At the WC level, the (11-20) face of yttrium disilicide (P6/mmm) (6.1 Å film) (remark: doubtful: it includes the strain energy of another functional's geometry) shows a surface energy σ of 0.8 J/m². At the DFT-PBEsol level, a neutral Nb vacancy in NbW3 (P4/mmm) (32-atom cell) shows a density of states within about 0.4 eV of the Fermi energy of 0.564 states/eV per atom. At the SCAN level, V4Co3Ni5Sn4 (P-43m) shows a density of states within about 0.4 eV of the Fermi energy of 0.814 states/eV per atom, a spin polarization around the Fermi energy of 45.77 % and a largest atomic spin magnetic moment of 1.688 μB. At the DFT-PBEsol level, a neutral Be vacancy in BeTa2 (I4/mcm) (24-atom cell) shows a mean outward relaxation of the nearest neighbours around the defect of 0.015 Å and a largest host-atom relaxation distance of 0.143 Å. At the PBE+D3(BJ) level, a Ga-for-Al substitution in ordered AlAs0.5P0.5 (P-4m2) (1 in 16) shows a calculated maximum bandgap in the neighbourhood of the Fermi energy of 1.252 eV and a calculated E_gap (HOMO-LUMO) of 1.252 eV. According to PET-MAD-S 1.6 (machine-learned potential), B2GaAl2P5 (R3m) has a compression modulus of 100 GPa. At the r2SCAN+SOC level, rubidium auride (Pm-3m) shows an atomic volume of 34 A^3/atom. In experiments on it, the volume is 34.64 Å³/atom (diffraction). At the SevenNet-0 (machine-learned potential) level, neutral antisite S on the Se sublattice in ordered SnS0.5Se0.5 (Pmn21) (32-atom cell, from the pure elements) (remark: doubtful: it includes the strain energy of another functional's geometry) shows an E_form of 0.0 eV. According to DFT-PBEsol, In2V2O3S3 (C2) has a density of states within about 0.4 eV of the Fermi energy of 0.410 states/eV per atom, a spin polarization around the Fermi energy of 77.72 % and a largest atomic spin magnetic moment of 1.750 μB. At the RPBE+D3 level, the (11-20) face of InGaNAs (P3m1) (5.6 Å film) shows an E_vac − E_CBM of 4.3 eV. At the DFT-PBE level, a (110) film of TiAl (about 8 Å thick ({100} on the underlying cubic axes), with Hg for the outermost Al) shows a work function φ of 4.1 eV. According to DFT-PBE, neutral antisite Fe on the Mg sublattice in SrMg2FeH8 (P-3m1) (36-atom cell) has a mean outward relaxation of the nearest neighbours around the defect of -0.182 Å and a largest host-atom relaxation distance of 0.182 Å. According to DFT-r2SCAN, the (010) face of SnGe2N4 (P21/m) (8.0 Å film) has a mean NN distance of 1.836 Å, a slab thickness between the outermost nuclei of 6.997 Å and a minimum nearest-neighbour distance of 1.724 Å. According to HSE06+D3(BJ), LuInTa2O8 (P2) has a calculated maximum bandgap in the neighbourhood of the Fermi energy of 5.333 eV and a calculated E_gap (HOMO-LUMO) of 5.333 eV. According to HSE06@PBE, the (110) face of Ag4WO4 (I4/mmm) (9.9 Å film) has a calculated minimum direct energy gap of 1.131 eV. According to PW91, AgAl3 (C2/m) has a density of states within about 0.2 eV of the Fermi energy of 0.350 states/eV per atom. According to DFT-PBEsol, the (10-10) face of silver subfluoride (Ag2F) (P-3m1) (12.7 Å film) has a work function φ of 5.2 eV. At the GLLB-SC level, a 2D slab of indium(II) selenide (R3m) (3 layers) shows a harmonic average of the effective mass of holes over crystal directions of 1.598 m0. According to PET-MAD-S 1.6 (machine-learned potential), the (11-20) face of InAuSb2 (R3m) (9.0 Å film) has a surface energy σ of 0.4 J/m². At the DFT (LDA) level, a 2D slab of cobalt monoselenide (P4/nmm) (4 layers) (remark: doubtful: the average over energy may be far from the value at the Fermi level itself, and can even change the other way) shows a density of states within about 0.2 eV of the Fermi energy of 1.135 states/eV per atom. According to DFT-PBEsol, ordered Sn0.5Si0.5O2 (I41md) has a mean electronic dielectric constant ε_∞ of 4.024, a polarization-averaged long-wavelength refractive index of 2.006 and a n_e − n_o of 0.080. At the PBE0@PBE level, a sheet of BiSbSeTe2 (C2/m) (2 layers) shows a calculated VBM–CBM gap of 1.2 eV. According to DFT-PBE, bismuth arsenide (C2/m) has an atomic volume of 29 A^3/atom. According to DFT-PBE, the (101) face of Zr4CuHg (P4/mmm) (6.2 Å film) has a density of states within about 0.2 eV of the Fermi energy of 1.383 states/eV per atom.